First-principles data

RbBaAlF6 [F-43m] by DD-r²SCANH with spin-orbit coupling → calculated energy gap 13.7 eV
PbO [Pmn21] by r²SCAN+rVV10 → shear modulus of elasticity 12 GPa, Young's modulus E 32 GPa
SnIr5Gd2Si2 [No. 127] by DFT (r2SCAN) → net spin moment 1.4 μB/atom
Rb2V2HCl5 [Amm2] by r²SCAN+U+rVV10 → net spin moment 0.0 μB/atom
Bi2SrBaO6 [No. 8] by hybrid DFT (HSE06) → net spin moment 0.0 μB/atom
trirutile-type Al2TeO6 by DFT-PBE → net spin moment 0.0 μB/atom
rucklidgeite (Bi2PbTe4) by hybrid DFT (HSE06) → calculated energy gap 0.8 eV; vs observed: band gap = 0.23 eV (an indirect gap, at 17 K, by angle-resolved photoemission, on a single crystal)
Li3AsF6 [No. 12] by DFT (r2SCAN) → calculated E_g^dir 4.28 eV
Mn5O8 [C2/m] by r²SCAN+rVV10 → ΔE_f -2.1 eV atom⁻¹
Tl3NaCl4 [No. 217] by r²SCAN+rVV10 → net spin moment 0.0 μB/atom
Cs3GaTe3 [P-62m] by DFT (r2SCAN) → ΔE_f -1.1 eV atom⁻¹
Cr3CsTe3 [No. 176] by DFT-PBE → net spin moment 0.0 μB/atom